Computed values

1. Al2PbGeI2, sheet: HSEsol (remark: doubtful) electron work function 4.04 eV
2. ZnHgSTe in No. 160: PET-MAD-S 1.6 (machine-learned potential) E_form -0.46 eV per atom
3. MoNb7 in No. 200: PET-MAD-S 1.6 (machine-learned potential) E_form 0.03 eV per atom
4. Sn5Mg3O8 in No. 99: HSEsol calculated minimum vertical band gap 2.304 eV
5. NbTaNa2O6 in No. 146, ε_biax = -1.5% in the (0001) plane: AM05 (remark: doubtful: the k-points may have missed a band edge, or a crossing of bands) average electron effective mass 2.55 m0
6. Sn2WZrSe4S4 in No. 12, ε_biax = +1.5% in the (100) plane: r2SCAN ΔE vs. the undeformed cell 2.232 meV per atom, mean biaxial stress (tension positive) 0.998 GPa
7. TaNb3Co8 in R3m, +3% biaxial strain in the (0001) plane: BLYP density of states within about 0.4 eV of the Fermi energy 1.576 states/eV per atom
8. La8Te in No. 189: PET-OMAD-S (machine-learned potential) (remark: without LO-TO splitting) highest phonon wavenumber at q = 0 (without LO–TO splitting) 134 cm-1
9. Ti5SiN8 in No. 216, (001)-plane biaxial strain: +2%, cell clamped out of plane: r2SCAN harmonic average of the effective mass of holes over crystal directions 0.691 m0, ΔE vs. the undeformed cell 13.90 meV per atom, mean biaxial stress (tension positive) 10.73 GPa
10. AlScGa4In2Se12 in No. 1: PBEsol average volume per atom 23.5 Å³/atom
11. cubic TiSrO3, ε_biax = -3% in the (111) plane: rigid-ion Morse (force field) average volume per atom 11.5 Å³/atom; vs lab value: unstrained TiSrO3 (Pm-3m): volume 11.85 Å³/atom (diffraction)
12. HgLiP in No. 216, ε_biax = +3% in the (111) plane: PBE+D3(BJ) average volume per atom 19.4 Å³/atom
13. BiSbSe2 in P3m1: PET-OMat-S+D3(BJ) (machine-learned potential) (remark: without LO-TO splitting) highest phonon wavenumber at q = 0 (without LO–TO splitting) 186 cm-1
14. PdPtTe4 in No. 14: rev-vdW-DF2 E_form -0.28 eV per atom
15. InSe, sheet: HSE06@PBE calculated minimum vertical band gap 2.102 eV
16. ordered Mg0.4Zn0.6O in No. 44, ε_biax = -0.5% in the (010) plane: MACE-MPA-0+D3(BJ) (machine-learned potential) average volume per atom 12.0 Å³/atom
17. Li2O in Fm-3m: PBE average volume per atom 8.3 Å³/atom; vs lab value: volume 8.22 Å³/atom (diffraction)
18. ordered AlAs0.8Sb0.2 in No. 119, (001)-plane biaxial strain: +1%, cell clamped out of plane: PBEsol calculated minimum vertical band gap 1.096 eV
19. AlLaO3 in No. 156: PBEsol static relative permittivity 24.1; vs lab value: AlLaO3 (phase not stated): static permittivity 25
20. Hg7Pd in No. 25: r2SCAN calculated band-gap energy 0.00 eV
21. ZnBe3O4 in No. 121: r²SCAN+D3(BJ) average volume per atom 7.9 Å³/atom
22. Au2FeMn in No. 47: r2SCAN density of states within about 0.4 eV of the Fermi energy 0.656 states/eV per atom, maximum local spin moment 4.081 μB
23. PdK2Cl4 in No. 123, ε_biax = +3.6% in the (100) plane: r2SCAN lattice parameter c 4.224 Å, mass per unit volume 2.516 g/cm3, average nearest-neighbor distance ⟨dNN⟩ 2.599 Å, distance from potassium to the closest atom in its first coordination shell 3.267 Å, maximum first-shell bond length around potassium 3.331 Å, ε⊥ (normal to the (100) plane) -1.279 %; vs lab value: unstrained PdK2Cl4 (H1_5 type, P4/mmm): a = 7.05, c = 4.11 Å; unstrained PdK2Cl4 (P4/mmm): density 2.67 g/cm³ (298 K)
24. B4PAs2Sb in No. 25: PBE average electron effective mass 0.30 m0